Calculated properties

C2N2S2Se (space group Pnma, orthorhombic), under 0.5 GPa by r2SCAN+D3(BJ) => volume 18.5 Å³/atom; vs measured: C2N2S2Se (Pnma) at ambient pressure: volume 20.37 Å³/atom (diffraction)
Na2MnF6 (space group P-31m, trigonal), magnetic moments reversed on every other (11-20) plane by r²SCAN => volume 12.2 Å³/atom
corundum-type V2O3 (space group R-3c) by PBEsol (remark: doubtful) => volume 9.4 Å³/atom; vs measured: volume 9.86 Å³/atom (diffraction)
In4N3P (space group Cm, monoclinic), +2.4% biaxial strain parallel to (001) by GFN1-xTB (tight binding) => volume 20.1 Å³/atom
Ti5NbFe6 (space group Immm, orthorhombic) by SevenNet-l3i5 (machine-learned potential) => volume 13.2 Å³/atom
ordered Zr0.75Ti0.25O2 (space group Pmm2, orthorhombic) by MACE-MPA-0 (machine-learned potential) => volume 11.5 Å³/atom
Fe5Sn (space group P4/mmm, tetragonal) by r2SCAN+rVV10 => volume 13.2 Å³/atom
CuZnHgBSe4 (space group I-4, tetragonal) by r²SCAN => volume 21.0 Å³/atom
La2AsN (space group P4/mmm, tetragonal), under uniaxial strain of +1.2% in the [110] direction by PBEsol => volume 24.0 Å³/atom
PbHg3S2Se2 (space group Fmm2, orthorhombic) by r²SCAN => volume 29.9 Å³/atom
IrAlO4 (space group I41md, tetragonal), under 10 GPa by LDA => volume 9.2 Å³/atom
Ag4CuAl3 (space group P2/m, monoclinic) by HSE03 => volume 16.1 Å³/atom
C4H10F4GeS2 (space group P21/c, monoclinic) by HSE06+D3 => volume 10.2 Å³/atom; vs measured: volume 10.28 Å³/atom (120 K, diffraction)
MgPb4SSe4 (space group I4/m, tetragonal) by r²SCAN => volume 27.3 Å³/atom
Co2C (space group Pbcn, orthorhombic) by HSEsol => volume 8.4 Å³/atom; vs measured: Co2C (Pnnm): volume 9.38 Å³/atom (diffraction)
C8H7BrO2 (space group P-1, triclinic), -1% biaxial strain parallel to (001) by PET-OMAD-S+D3(BJ) (machine-learned potential) => volume 9.9 Å³/atom; vs measured: unstrained C8H7BrO2 (P-1): volume 10.70 Å³/atom (173 K, diffraction)